monoclinic BaBiO3 (C2/m), +2% biaxial strain in the (001) plane
functional: r2SCAN
longest distance from O to its first shell of neighbours: 2.323 Å
strain normal to the (001) plane: -1.782 %

rhombohedral nickel cyanamide (NiCN2) (R-3m, No. 166)
functional: r2SCAN+rVV10
mean electron effective mass: 0.98 electron masses

monoclinic Ba2CaTaSe6 (barium calcium tantalum selenide) (C2/m, No. 12)
functional: r2SCAN
formation energy: -1.62 eV per atom

cubic intermetallic Zr3Ag (Pm-3n, No. 223), lattice fixed to that of Zr3Zn
functional: HSE06
calculated band gap: 0.00 eV

In5GaSb6 (P-4m2)
functional: HSE06
calculated band gap: 0.27 eV

L12 yttrium trialuminide
functional: vdW-DF3-opt2
density of states within about 0.2 eV of the Fermi level: 0.321 states/eV per atom
mean Fermi velocity: 7.786 10⁵ m/s

monoclinic ZnN6 (zinc nitride) (P21/c, No. 14), uniaxially strained by +1.5% along [010]
functional: GAM
calculated band gap: 3.67 eV

tetragonal intermetallic LaIr2Al2 (I4/mmm, No. 139), lattice fixed to that of LaIr2Ga2
functional: HISS+SOC
calculated band gap: 0.00 eV

double perovskite Ba2ScSbO6
functional: HISS+SOC
calculated band gap: 6.71 eV
experiment: band gap = 4.2 eV (powder, diffuse reflectance)

orthorhombic Ba2SrO3 (barium strontium oxide) (Cmcm, No. 63), 4.5 GPa
functional: DD-RSH-CAM
calculated band gap: 5.24 eV

Hf3BN2 (Immm), -0.75% biaxial strain in the (001) plane
functional: PBEsol
lowest optical phonon at the zone centre (negative if imaginary): 129.0 cm⁻¹

orthorhombic YbAg2Si2 (ytterbium silver silicide) (Fmmm, No. 69)
functional: optB88-vdW
density of states within about 0.4 eV of the Fermi level: 0.274 states/eV per atom

tetragonal NaAgCdGeSe4 (I-4, No. 82)
functional: rev-vdW-DF2
remark: doubtful: it includes the strain energy of another functional's geometry
energy of mixing from Na2CdGeSe4 and Ag2CdGeSe4 in the I-4 structure: -6.498 meV/atom

cubic intermetallic MgPd2Cu (Fm-3m, No. 225)
functional: PBEsol
elastic Debye temperature: 342.6 K

tetragonal Na2CdCl2Br2 (I4/mmm, No. 139)
functional: r2SCAN
formation energy: -1.56 eV per atom

wolframite nickel tungsten oxide, under biaxial strain of -0.75% in the (010) plane
functional: HSE06
remark: not the ground state; without LO-TO splitting
highest zone-center phonon frequency: 922 cm⁻¹
experiment: unstrained NiWO4 (P2/c): highest zone-centre phonon = 887 cm⁻¹ (powder, Raman scattering)